Calculated properties

At the SevenNet-0+D3(BJ) (machine-learned potential) level, ordered Ga₀.₈Al₀.₂As (Cm) shows an elastic constant C44 of 24.77 GPa, a Poisson's ratio (Hill average) of 0.317, a Vickers hardness (empirical estimate) of 4.189 GPa, a longitudinal speed of sound in a polycrystal of 4.573 km/s, a transverse speed of sound in a polycrystal of 2.369 km/s and an elastic Debye temperature of 278.2 K.
At the PET-OMat-S (machine-learned potential) level, Ca₄Sb₂Se (P6̄m2) shows an elastic constant C44 of 7.70 GPa.
At the EAM (force field) level, Fe₂Co₃Ni₃ (P4mm) shows an elastic constant C44 of 107.6 GPa.
At the PET-OMat-S (machine-learned potential) level, NiCu2Al3 (P-3m1) shows an elastic constant C44 of 41.32 GPa.
According to SevenNet-l3i5 (machine-learned potential), Ti₂Co₂NiSi₄ (P3m1) has an elastic constant C44 of 47.08 GPa.
According to Stillinger-Weber (force field), CdZn₂Te₂Se (P3m1) has an elastic constant C44 of 23.81 GPa, a highest zone-centre vibration of the computed cell of 300.8 cm⁻¹ and an energy of mixing from CdZn2Se3 and CdZn2Te3 in the P3m1 structure of 41.60 meV/atom.
According to GFN1-xTB (tight binding), wurtzite GaAs (P63mc) has an elastic constant C44 of 21.74 GPa.
According to MACE-MPA-0+D3(BJ) (machine-learned potential), NaLiTaNbO6 (R3) has an elastic constant C44 of 60.82 GPa, a highest zone-centre vibration of the computed cell of 911.8 cm⁻¹, an energy of mixing from NaLiNb2O6 and NaLiTa2O6 in the R3 structure of -3.701 meV/atom, a Poisson's ratio (Hill average) of 0.252, a longitudinal speed of sound in a polycrystal of 5.858 km/s and a transverse speed of sound in a polycrystal of 3.375 km/s.
According to PET-OMAD-S (machine-learned potential), InAlNSb (P3m1) has an elastic constant C44 of 14.53 GPa.
According to MACE-MPA-0 (machine-learned potential), PbSnSSe (R3m) has an elastic constant C44 of 27.68 GPa, a Poisson's ratio (Hill average) of 0.313, a longitudinal speed of sound in a polycrystal of 3.281 km/s, a transverse speed of sound in a polycrystal of 1.713 km/s and an elastic Debye temperature of 188.8 K.
At the PET-OMat-S (machine-learned potential) level, rhombohedral BiAlO3 (R3c) shows an elastic constant C44 of 57.36 GPa.
At the SevenNet-l3i5+D3(BJ) (machine-learned potential) level, AlInO₃ (R3c) shows an elastic constant C44 of 89.82 GPa, a highest zone-centre vibration of the computed cell of 689.3 cm⁻¹, a Poisson's ratio (Hill average) of 0.264, a longitudinal speed of sound in a polycrystal of 7.051 km/s, a transverse speed of sound in a polycrystal of 3.993 km/s and an elastic Debye temperature of 606.9 K.
At the MACE-MPA-0 (machine-learned potential) level, Nb2Si3C5 (R3m) shows an elastic constant C44 of 70.38 GPa and a Poisson's ratio (Hill average) of 0.301.
At the PET-OMAD-S (machine-learned potential) level, Al4C2Si (R-3m) shows an elastic constant C44 of 71.52 GPa.
At the MACE-MPA-0 (machine-learned potential) level, VMn₇C₂ (P4/mmm) shows an elastic constant C44 of 66.30 GPa and a highest zone-centre vibration of the computed cell of 654.3 cm⁻¹.
At the MACE-MPA-0 (machine-learned potential) level, Pt₃Pd₂ (R3̄m) shows an elastic constant C44 of 44.96 GPa.
According to PET-OMat-S+D3(BJ) (machine-learned potential), ordered GaTe₀.₅Se₀.₅ (P3m1) has an elastic constant C44 of 10.31 GPa and a Poisson's ratio (Hill average) of 0.248.
According to SevenNet-0 (machine-learned potential), HgZnS2 (P3m1) has an elastic constant C44 of 16.55 GPa.
At the r2SCAN level, wurtzite Si₀.₅Ge₀.₅ shows an elastic constant C44 of 51.01 GPa, a Poisson's ratio (Hill average) of 0.198, a longitudinal speed of sound in a polycrystal of 6.569 km/s, a transverse speed of sound in a polycrystal of 4.030 km/s and an elastic Debye temperature of 477.8 K.
At the PET-OMat-S (machine-learned potential) level, MnFeAl₂Sn₂ (P4̄m2) shows an elastic constant C44 of 45.07 GPa.
At the MACE-MPA-0+D3(BJ) (machine-learned potential) level, BaPbSr₂Ti₄O₁₂ (P4/mmm) shows an elastic constant C44 of 107.3 GPa, a highest zone-centre vibration of the computed cell of 798.7 cm⁻¹, a Poisson's ratio (Hill average) of 0.256, a longitudinal speed of sound in a polycrystal of 7.244 km/s, a transverse speed of sound in a polycrystal of 4.149 km/s and an elastic Debye temperature of 594.4 K.
At the MACE-MPA-0 (machine-learned potential) level, Pb₆S₅Se (P3̄m1) shows an elastic constant C44 of 35.50 GPa, a Poisson's ratio (Hill average) of 0.286, a longitudinal speed of sound in a polycrystal of 3.312 km/s, a transverse speed of sound in a polycrystal of 1.813 km/s and an elastic Debye temperature of 198.8 K.
At the EAM (force field) level, CoAg (P63/mmc) shows an elastic constant C44 of 41.94 GPa, a Poisson's ratio (Hill average) of 0.351, a longitudinal speed of sound in a polycrystal of 4.702 km/s, a transverse speed of sound in a polycrystal of 2.250 km/s and an elastic Debye temperature of 310.5 K.
Experiment gives CuInSe2 (I-42d) a Poisson's ratio of 0.35 (polycrystal, 295 K, from pulse-echo speeds of sound), a longitudinal speed of sound of 4.143 km/s (polycrystal, 295 K, ultrasonic pulse-echo) and a Debye temperature of 222 K (calorimetric, low-temperature heat capacity). Experiment gives CuInSe2 (diamond-like, I-42d) a transverse speed of sound of 2.1 km/s (literature experiment). According to LDA, CuInSe2 (P-4m2) (remark: doubtful) has an elastic constant C44 of 32.61 GPa, a Poisson's ratio (Hill average) of 0.347, a longitudinal speed of sound in a polycrystal of 4.115 km/s, a transverse speed of sound in a polycrystal of 1.994 km/s and an elastic Debye temperature of 232.4 K.